First-principles data

formula; space group; method; result; observed
ordered Cd₀.₅Zn₀.₅Se; P-4m2; PBEsol; "polycrystalline shear modulus in the Voigt-Reuss-Hill approximation 20.70 GPa; Young's modulus (Voigt–Reuss–Hill average) 55.54 GPa; energy per atom referenced to the R3m structure -11.75 meV per atom; Hill-averaged Poisson ratio 0.342; polycrystalline longitudinal elastic wave velocity vl 3.944 km s⁻¹"; -
ordered Mg₀.₅Cd₀.₅Ag; Fm-3m; MACE-MPA-0 (machine-learned potential); "polycrystalline shear modulus in the Voigt-Reuss-Hill approximation 16.36 GPa; Young's modulus (Voigt–Reuss–Hill average) 45.24 GPa; elastic stiffness coefficient c11 67.65 GPa; elastic stiffness coefficient c12 62.45 GPa; elastic stiffness coefficient c44 42.87 GPa; Hill-averaged Poisson ratio 0.383"; -
ScBi₂TiO₆; R3; PET-OMat-S (machine-learned potential); "polycrystalline shear modulus in the Voigt-Reuss-Hill approximation 37.89 GPa; Young's modulus (Voigt–Reuss–Hill average) 101.8 GPa; elastic stiffness coefficient c11 193.7 GPa; elastic stiffness coefficient c12 114.5 GPa; elastic stiffness coefficient c13 83.62 GPa; elastic stiffness coefficient c33 105.3 GPa"; -
Pr₃ZnC; Pm-3m; SevenNet-l3i5 (machine-learned potential); "polycrystalline shear modulus in the Voigt-Reuss-Hill approximation 29.85 GPa; Young's modulus (Voigt–Reuss–Hill average) 78.80 GPa; elastic stiffness coefficient c11 135.3 GPa; elastic stiffness coefficient c12 41.74 GPa; elastic stiffness coefficient c44 21.92 GPa; Hill-averaged Poisson ratio 0.320"; -
ordered InTe₀.₂₅Se₀.₅S₀.₂₅; P3m1; PBE+D4; "polycrystalline shear modulus in the Voigt-Reuss-Hill approximation 14.67 GPa; Young's modulus (Voigt–Reuss–Hill average) 37.56 GPa; elastic stiffness coefficient c11 61.64 GPa; elastic stiffness coefficient c12 20.34 GPa; elastic stiffness coefficient c13 14.47 GPa"; -
Nb₄BCP₂; P-3m1; SevenNet-0 (machine-learned potential); "polycrystalline shear modulus in the Voigt-Reuss-Hill approximation 70.94 GPa; Young's modulus (Voigt–Reuss–Hill average) 190.5 GPa; elastic stiffness coefficient c11 270.2 GPa; elastic stiffness coefficient c12 157.1 GPa; elastic stiffness coefficient c13 162.7 GPa; elastic stiffness coefficient c33 316.5 GPa"; -
Cs₂AuSbBr₆; P4/mmm; PET-MAD-S 1.6 (machine-learned potential); "polycrystalline shear modulus in the Voigt-Reuss-Hill approximation 9.12 GPa; Young's modulus (Voigt–Reuss–Hill average) 24.03 GPa; elastic stiffness coefficient c11 54.49 GPa; elastic stiffness coefficient c12 18.77 GPa; elastic stiffness coefficient c13 12.79 GPa; elastic stiffness coefficient c33 22.12 GPa"; -
HfO₂; P-3m1; rev-vdW-DF2; "polycrystalline shear modulus in the Voigt-Reuss-Hill approximation 51.29 GPa; Young's modulus (Voigt–Reuss–Hill average) 126.3 GPa; elastic stiffness coefficient c11 381.1 GPa; elastic stiffness coefficient c12 84.71 GPa; elastic stiffness coefficient c13 14.02 GPa"; "HfO2 (P21/c): shear modulus = 109.2 GPa (powder, sonic resonance at room temperature); HfO2 (monoclinic, P21/c): Young's modulus = 246 GPa (ceramic, 298 K)"
ordered CuIn₀.₅Ga₀.₅O₂; P2/m; r2SCAN+D4; "polycrystalline shear modulus in the Voigt-Reuss-Hill approximation 49.35 GPa; Young's modulus (Voigt–Reuss–Hill average) 134.0 GPa; Hill-averaged Poisson ratio 0.358; polycrystalline longitudinal elastic wave velocity vl 5.906 km s⁻¹; polycrystalline shear wave velocity 2.781 km s⁻¹"; -
AuSn; Pm-3m; MACE-MPA-0 (machine-learned potential); "polycrystalline shear modulus in the Voigt-Reuss-Hill approximation 2.52 GPa; Young's modulus (Voigt–Reuss–Hill average) 7.45 GPa; energy per atom referenced to the P63/mmc structure 123.7 meV per atom"; AuSn (δ, P63/mmc): Young's modulus = 71 GPa (polycrystal, resonance)
ordered Sn₀.₅Ge₀.₅; F-43m; GFN1-xTB (tight binding); "polycrystalline shear modulus in the Voigt-Reuss-Hill approximation 22.66 GPa; Young's modulus (Voigt–Reuss–Hill average) 60.90 GPa; elastic stiffness coefficient c11 86.38 GPa; elastic stiffness coefficient c12 54.30 GPa; elastic stiffness coefficient c44 28.57 GPa"; -
Al₅BAs₆; P3m1; MACE-MPA-0 (machine-learned potential); "polycrystalline shear modulus in the Voigt-Reuss-Hill approximation 32.12 GPa; Young's modulus (Voigt–Reuss–Hill average) 84.88 GPa; elastic stiffness coefficient c11 122.5 GPa; elastic stiffness coefficient c12 62.88 GPa; elastic stiffness coefficient c13 45.73 GPa; elastic stiffness coefficient c33 159.6 GPa"; -